With DFT-r2SCAN, we obtain for TiMnRh2 [Fm-3m] (no spin) an energy of formation of 0.00 eV per atom.
With DFT-r2SCAN, we obtain for KRh2SbTe3 [Pm] an energy of formation of -0.50 eV per atom.
Calculations on Li5Ge2 [R-3m] with DFT-PBE yield an energy of formation of -0.36 eV per atom.
Calculations on LiFe2OF5 [I4_1md] with r²SCAN+U yield an energy of formation of -2.59 eV per atom.
Calculations on RaBaTe2 [R-3m] with HSEsol yield an energy of formation of -1.97 eV per atom.
Calculations on BeZnSi2As4 [I-42m] with DFT-r2SCAN yield an energy of formation of -0.26 eV per atom.
With DFT-r2SCAN, we obtain for EuZnH4 [I4_1/a] an energy of formation of -0.37 eV per atom.
Calculations on Yb2AsI [P6_3/mmc] with DFT-r2SCAN yield an energy of formation of -1.57 eV per atom.
Calculations on lithium molybdate (Li2MoO4) [Pc] (spin polarisation off) with DFT-r2SCAN yield an energy of formation of -2.29 eV per atom. As measured, Li2MoO4 (R-3) has a formation enthalpy of -1520 kJ/mol (298.15 K, National Bureau of Standards evaluation of thermochemical measurements).
Calculations on Li3LuO3 [Pm-3m] with DFT-r2SCAN yield an energy of formation of -2.54 eV per atom.
Calculations on elpasolite Cs2LiLaI6 with DFT-PBE yield an energy of formation of -1.50 eV per atom.
With DFT-r2SCAN, we obtain for LiCu2O3 [Immm] an energy of formation of -1.08 eV per atom.
Calculations on ZrFe4As2 [P42/mnm] with DFT-PBEsol yield an energy of formation of -0.45 eV per atom.
With DFT-r2SCAN, we obtain for PdPtCuZn [P4/mmm] an energy of formation of -0.42 eV per atom.
Calculations on ZrVB4 [P6/mmm] with DFT-r2SCAN yield an energy of formation of -0.87 eV per atom.
Calculations on Na3As-type sodium phosphide with DFT-PBE yield an energy of formation of -0.36 eV per atom. Experiment gives Na3P (P63/mmc) a formation enthalpy of -32 kcal/mol (Na3As type).
With optB86b-vdW, we obtain for BiCuSBr2 [Cmcm] an energy of formation of -0.47 eV per atom.
Calculations on TiTaC2 [P6_3/mmc] with DFT-r2SCAN yield an energy of formation of -0.81 eV per atom.
Calculations on TiVI6 [P-31m] with r²SCAN+rVV10 yield an energy of formation of -0.86 eV per atom.
With DFT-r2SCAN, we obtain for Cs2CaOsH6 [Fm-3m] an energy of formation of -0.20 eV per atom.
With DFT-HSE06, we obtain for LuSiNS2 [P2_1] an energy of formation of -1.55 eV per atom.
With DFT-HSE06, we obtain for X1-holmium monosilicate an energy of formation of -3.51 eV per atom.
Calculations on TaCoGa8 [Pm-3m] with DFT-r2SCAN yield an energy of formation of -0.12 eV per atom.
With rev-vdW-DF2, we obtain for TaBS4 [I4_1/amd] an energy of formation of -0.65 eV per atom.